PbAlO(BO3) (Pbcn): theory against experiment

### Volume
| source | value | notes |
|---|---|---|
| r2SCAN | 11.76 Å³/atom | calculated |
| expt. | 11.74 Å³/atom | diffraction |